When holes in Cd3ZnO4 (Cmmm, no. 65) is calculated with HSE06 with spin–orbit coupling, the Seebeck coefficient α for a doping density of 1e+18/cm³ at 600 K is 736 μV K⁻¹, the Seebeck coefficient α for a doping density of 1e+19/cm³ at 600 K is 539 μV K⁻¹, the Seebeck coefficient α for a doping density of 1e+20/cm³ at 600 K is 344 μV K⁻¹ and the Seebeck coefficient α for a doping density of 1e+21/cm³ at 600 K is 171 μV K⁻¹. We ran r2SCAN+U on Mg3FeSi2O8 (Pmc2_1, no. 26) (T = 300 K) and found that its cubic-to-harmonic force ratio in percent at classical thermal displacements is 14, its 4ph percentage of the scattering rate of heat-carrying modes is 5 and its Wigner coherence term as a percentage of total κL is 6. When conduction-band electrons in MgGaAlS4 (I-4, no. 82) is calculated with HSE06 with spin–orbit coupling, the Seebeck coefficient α for a doping density of 1e+18/cm³ at 900 K is -531 μV K⁻¹, the Seebeck coefficient α for a doping density of 1e+19/cm³ at 900 K is -338 μV K⁻¹, the Seebeck coefficient α for a doping density of 1e+20/cm³ at 900 K is -189 μV K⁻¹ and the Seebeck coefficient α for a doping density of 1e+21/cm³ at 900 K is -124 μV K⁻¹. When GaVO3 (P2_1/m, no. 11) is calculated with r2SCAN+U and HSE06, the static dielectric constant κ is 9.9. We ran r2SCAN+U on Ba3CrSn2O9 (C2/m) and found that its average volume per atom is 13.4 Å3/atom. When SeO2 (P42/mbc) is measured, the refractive index is 1.76 (at 589 nm, in the basal plane) and the refractive index is 1.76 (at 589 nm). We ran DFT (r2SCAN) on SeO2 (P212121) and found that its na is 2.073, its nb is 1.824 and its refractive index for polarisation parallel to the c-axis is 2.113. As measured, KLaTiO4 (P4/nmm) has a band gap of 4.09 eV (powder). We ran DFT (r2SCAN) on KLaTiO4 (P4/nmm, no. 129) and found that its theoretical Eg is 2.90 eV. When Cu2CdSiTe2S2 (C2) is calculated with DFT (r2SCAN), the ωLO,max is 483 cm^-1. We ran DFT (r2SCAN) on ScCuGa2 (Cmcm, no. 63) and found that its ħω_p,a is 4.0 eV, its plasma frequency along the b axis is 4.7 eV and its plasma frequency ωp along c is 3.8 eV. When BiGa3(BO3)4 (R32) is calculated with DFT (r2SCAN), the dominant Raman mode frequency is 638 cm^-1, the percentage of the total Raman spectral area in the strongest line is 21, the scattering efficiency of the strongest Raman line is 16 ×10⁻⁹ per cm per sr, the total Raman scattering efficiency is 74 ×10⁻⁹ per cm per sr and the average high-frequency dielectric constant ε∞ is 3.71. We ran DFT (r2SCAN) on Y2CuP2O (C2/m, no. 12) and found that its mean on-site force constant Φii of Y is 162 N/m, its mean on-site force constant Φii of Cu is 82 N/m, its mean on-site force constant Φii of P is 142 N/m and its mean on-site force constant Φii of O is 160 N/m. We ran r2SCAN with spin–orbit coupling on holes in rock-salt ScSb (remark: The undoped crystal's own electrons and holes change the coefficient by 10 μV/K or more up to 10²¹ per cm³ at 300 K, up to 10²¹ at 600 K and up to 10²¹ at 900 K, and the second set's often at heavier doping and lower temperature too. Those values, of which some even have their sign reversed, hang on the overlap, and on giving electrons and holes the same relaxation time. r2SCAN can close a real gap. HSE06 gives these bands no gap) and found that its Seebeck coefficient α for a doping density of 1e+18/cm³ at room temperature is -5 μV K⁻¹, its Seebeck coefficient α for a doping density of 1e+19/cm³ at room temperature is -5 μV K⁻¹, its Seebeck coefficient α for a doping density of 1e+20/cm³ at room temperature is -5 μV K⁻¹ and its Seebeck coefficient α for a doping density of 1e+21/cm³ at room temperature is -1 μV K⁻¹.